Calculated properties

r2SCAN gives NbWRuC [P-6m2] a calculated electronic band gap of 0.00 eV.
N12 predicts that Mg2TiO4 [C2/m] (on the lattice of Mg2HfO4) has a calculated electronic band gap of 2.35 eV.
PBEsol predicts that Ta3MoGe2C2 [P3m1] has a calculated electronic band gap of 0.00 eV.
HSE06+D3(BJ) predicts that SbP5 [Cm] (at the lattice parameters of AsP5) has a calculated electronic band gap of 0.47 eV.
mTASK gives Mg3ZnO4 [Pmm2] a calculated electronic band gap of 3.83 eV.
LDA predicts that NaYAs2O7 [C2] has a calculated electronic band gap of 3.72 eV.
TPSS predicts that Ta2WNb [F-43m] (at the lattice parameters of Ta2WMo) has a calculated electronic band gap of 0.00 eV.
HSE06 predicts that tripotassium phosphide (K3P) [P63/mmc] ((0001)-plane biaxial strain: +3.6%, cell clamped out of plane) has a calculated electronic band gap of 0.69 eV.
HSE06 gives MgSiAsP [I212121] a calculated electronic band gap of 1.89 eV.
HSE06 gives YSc2In2N5 [Cm] ((001)-plane biaxial strain: +4.5%) a calculated electronic band gap of 2.41 eV.
TASK predicts that HfPtSi [F-43m] has a calculated electronic band gap of 1.61 eV.
r2SCAN gives GeSi3 [R3m] ((0001)-plane biaxial strain: -1.6%) a calculated electronic band gap of 0.58 eV.
HSE06 predicts that HfIr2Ga [I4/mmm] ((001)-plane biaxial strain: -0.8%) has a calculated electronic band gap of 0.00 eV.
SG4 gives ScNiGe [P63mc] (at the lattice parameters of ScNiSn) a calculated electronic band gap of 0.00 eV.
HSE06 gives Ba2SrCaSe4 [Cmmm] a calculated electronic band gap of 2.89 eV.
vdW-DF-C09 predicts that Ba4O3 [P-43m] has a calculated electronic band gap of 0.27 eV.
HSE06 gives La2Rh4Zn5In [Cmmm] a calculated electronic band gap of 0.00 eV.
HSE06 gives InAlGa2Sb4 [I-4] a calculated electronic band gap of 0.95 eV.
LDA predicts that Ca2TlInBr5Cl [P1] has a calculated electronic band gap of 3.32 eV.
DD-r²SCANH predicts that K4InI3Br2 [C2/m] (uniaxial strain ε = +3% along [010]) has a calculated electronic band gap of 4.74 eV.
HSE06 predicts that SrBaAsCl [R3m] has a calculated electronic band gap of 1.94 eV.
HSE06 gives chalcopyrite CdGeAs2 [I-42d] a calculated electronic band gap of 0.43 eV. In experiments on it, the band gap is 0.57 eV.
revPBE0 predicts that MgLu2GeO6 [R3] ((0001)-plane biaxial strain: +2.4%) has a calculated electronic band gap of 6.36 eV.
HISS predicts that gamma-TeO2 [P212121] (+4.5% shear strain between [010] and [001]) has a calculated electronic band gap of 4.84 eV. Measurements on unstrained TeO2 (amorphous) find an optical gap of 3.79 eV (bulk glass).
HSE06 gives Ta2Ni2Ga [Cmmm] a calculated electronic band gap of 0.00 eV.
GW (G0W0@r²SCAN) gives Na2BF5 [I41/amd] a calculated electronic band gap of 11.34 eV.
LDA gives zirconium disulphide (ZrS2) [R-3m] (at p = 2 GPa) a calculated electronic band gap of 0.37 eV. Experimentally, ZrS2 (C6, P-3m1) at ambient pressure has a band gap of 1.68 eV (indirect).
HSE06 gives Ta2W3C5 [Amm2] a calculated electronic band gap of 0.00 eV.
HSE06 gives Ti3Ir2NiGa3 [P-62m] a calculated electronic band gap of 0.00 eV.
SOGGA predicts that full-Heusler Sr2AuBi (at the lattice parameters of Sr2AuSb) has a calculated electronic band gap of 0.23 eV.
r2SCAN predicts that MnPt2Ni2 [C2/m] (remark: not the ground state) has a calculated electronic band gap of 0.00 eV.
CAM-B3LYP gives germanium(II) selenide (GeSe) [Pmmn] a calculated electronic band gap of 2.57 eV. Measurements on GeSe (orthorhombic distorted rocksalt, Pnma) find a band gap of 1.1 eV.